Simulation summary

We ran HSE on In2AlGaSe4 (space group P1) and found that its calculated band gap is 0.71 eV. When 2H-germanium (under +1.5% shear between [0001] and [11-20]) is calculated with r²SCAN (remark: doubtful: the gap is so narrow that the bands may be crossed or inverted), the calculated band gap is 0.08 eV. We ran MGGAC on cassiterite (stannic oxide) (under +3.6% shear between [001] and [110]) and found that its calculated band gap is 2.38 eV. Measurements on unstrained SnO2 (P42/mnm) find a band gap of 3.5 eV (approximate). When CdGa2O4 (space group P-42m) (+2.4% biaxial strain in the (001) plane, other dimensions held) is calculated with HSE, the calculated band gap is 2.98 eV. In the lab, unstrained CdGa2O4 (Fd-3m) shows a band gap of 3.5 eV (powder, diffuse reflectance). When BaPb3O4 (space group I4mm) (ε_[100] = +1.5%, uniaxial) is calculated with MN15, the calculated band gap is 4.21 eV. We ran HSE on Gd3Cu2AgO6 (space group C2/m) and found that its calculated band gap is 3.73 eV. When SrRu2GeAs (space group I4mm) (+3% biaxial (001) strain at constant perpendicular cell length) is calculated with HSE, the calculated band gap is 0.00 eV. We ran mTASK on BaVNiP2 (space group I-4m2) and found that its calculated band gap is 0.00 eV. We ran HSE on Sn3Si4C3 (space group R3m) and found that its calculated band gap is 0.00 eV. We ran rSCAN on Al4As3Sb (space group P3m1) and found that its calculated band gap is 1.03 eV. When Ta2V (space group P4/nmm) is calculated with HSE, the calculated band gap is 0.00 eV. When CaPd3B (space group P4mm) is calculated with r2SCAN+SOC, the calculated band gap is 0.00 eV. When Zn5CdS2Se4 (space group P1) is calculated with HSE, the calculated band gap is 2.46 eV. We ran HSE on In6PSb2As3 (space group C2) and found that its calculated band gap is 0.37 eV. We ran DFT-LDA on TaRuC (space group P-62m) (in the unit cell of ZrRuC) and found that its calculated band gap is 0.00 eV. When SrMo2Si2C (space group P4/mmm) (under +2.4% shear between [100] and [001]) is calculated with HSE, the calculated band gap is 0.00 eV.